First-principles data

hexagonal Ge1 N3 Sc4 in P6$_{3}$/mmc by r²SCAN -> density ρ 4.59 g cm⁻³, decomposition energy (negative if stable) 31 meV per atom, cohesive energy E$_{c}$ 6.12 eV per atom, DOS at the Fermi level 0.14 per eV per atom
KBaAsO4 in Pnma, (111) surface by r²SCAN -> E$_{surf}$ 0.57 J m-2
rhombohedral silver bismuth telluride in R$\bar{3}$m by r2SCANh -> magnetic moment per atom 0.00 μB/atom
orthorhombic As1 Cd1 Cu1 O4 in Cmcm by HSE -> calculated band gap 1.13 eV
PtBi2 in P31m by r2SCAN+rVV10 -> E$_{form}$ -0.22 eV per atom
A15 W$_{3}$Si, (221) slab by r²SCAN -> E$_{surf}$ 2.98 J m-2
tetragonal Cd1 Sb2 Si1 in I$\bar{4}$2d by r2SCAN+rVV10 -> particle elongation (Gibbs–Wulff construction) 1, flatness of the equilibrium crystal shape 1.02, area fraction of the dominant facet family in the Wulff shape 24 %, area-weighted mean surface energy from the Wulff construction 0.645 J m-2, nanoparticle formation energy (size 5 nm) 0.188 eV per atom, Wulff shape sphericity Ψ 0.97
orthorhombic Co7 Ni3 in Amm2, interstitial Cl by r²SCAN (remark: with the framework broken) -> Cl–host binding energy for a single guest atom -4.62 eV
rhombohedral C1 S16 Te7 in R$\bar{3}$m by HSE06+D3 -> calculated band gap 0.00 eV
hexagonal vanadium monoselenide in P6$_{3}$/mmc by r²SCAN -> modulus of rigidity 52 GPa, tensile modulus 128 GPa
Ni3CdN in Pm-3m by LDA -> bulk modulus B 234 GPa
monoclinic Cd2 P3 Sb1 Si2 in C2, (201) slab by r2SCAN+rVV10 -> E$_{surf}$ 0.82 J m-2
triclinic Al7 Ga1 In24 N32 in P1 by r2SCANh -> calculated band gap 1.34 eV
orthorhombic Ge4 Y5 in Cmce, (001) slab by RPBE -> N adsorption energy (RPBE) -1.47 eV
monoclinic Hg1 Mg7 S24 Zn16 in Pm, (10$\bar{1}$) slab by r²SCAN -> E$_{surf}$ 0.51 J m-2
tetragonal Al8 Cu4 Nd1 in I4/mmm, (100) slab by r²SCAN -> E$_{surf}$ 1.09 J m-2
Pb3SnTe4 in P4/mmm by r2SCAN+rVV10 -> density ρ 7.73 g cm⁻³, decomposition energy (negative if stable) 5 meV per atom, cohesive energy E$_{c}$ 3.28 eV per atom
rhombohedral magnesium cyanamide in R$\bar{3}$m by evGW0 -> calculated band gap 7.04 eV
Ge4Te3Se in P-1 by the single-layer tool (HSE06, on r2SCAN+D4's structure) -> HSE06 energy gap of a single layer in vacuum 1.25 eV
tetragonal Ga9 In2 Ru5 in I4/mmm by r²SCAN (remark: the magnetic order is undecided) -> magnetic moment per atom 0.03 μB/atom
L12 NbZn3 in Pm-3m by r2SCAN+rVV10 -> density ρ 8.17 g cm⁻³, decomposition energy (negative if stable) -21 meV per atom, cohesive energy E$_{c}$ 3.16 eV per atom, DOS at the Fermi level 0.32 per eV per atom
cubic Ho1 In1 in Pm$\bar{3}$m by r2SCAN, at 300 K with vibrations -> vibrationally corrected r²SCAN volume at 300 K 26.11 Å³ per atom [experiment: volume 26.88 Å³/atom (diffraction)]
monoclinic Sb1 Sc3 Te3 in P2$_{1}$/m by r2SCAN+rVV10 -> bulk modulus B 47 GPa
layered perovskite Sr$_{2}$VO$_{4}$ by harmonic phonons (r2SCAN+U, with PBEsol+U's Born charges) -> lowest q = 0 optical phonon wavenumber at the r2SCAN+U level (negative for an unstable mode) 121 cm-1, r2SCAN+U wavenumber of the highest optical mode at Γ excluding the non-analytical term 594 cm-1, lowest vibrational frequency among modes that double the unit cell (r2SCAN with Hubbard U, negative for an unstable mode) 65 cm-1, largest imaginary phonon frequency (r2SCAN+U, reported as negative, 0 if none) 0 cm-1, upper limit of the r²SCAN+U phonon spectrum 777 cm-1, average phonon frequency (r2SCAN+U) 301 cm-1 [experiment: highest zone-centre phonon 605 cm⁻¹ (polycrystal, 280 K, Lorentz fit to infrared reflectivity)]
monoclinic nickel metasilicate in C2/c by r2SCAN+U -> density ρ 4.17 g cm⁻³, decomposition energy (negative if stable) 21 meV per atom
PbGeS3 in P21/c by r2SCAN+rVV10 -> atomic volume 24.9 Å³ per atom
monoclinic As3 Be2 P1 Sn2 in C2, start: r²SCAN by GW (G₀W₀@r2SCAN) -> calculated band gap 1.54 eV
monoclinic Gd1 I6 K3 in C2 by r2SCAN+rVV10 -> density ρ 3.71 g cm⁻³, decomposition energy (negative if stable) 40 meV per atom, cohesive energy E$_{c}$ 3.21 eV per atom
hexagonal Be1 Cu4 Er1 in P$\bar{6}$m2, (11$\bar{2}$0) slab by r²SCAN -> E$_{surf}$ 1.68 J m-2
monoclinic Ba2 Cu2 S3 in C2/m by HSE -> lowest antisite pair formation energy 2.25 eV
tetragonal Ag1 Ti2 in I4/mmm by GGA-PBEsol -> atomic volume 16.6 Å³ per atom
hexagonal Al1 Ni6 Ta1 in P6$_{3}$/mmc, interstitial Si by r²SCAN -> effective volume of one added silicon atom 19.2 Å^3, change in total magnetization of the cell upon insertion of one Si atom 0.00 Bohr magnetons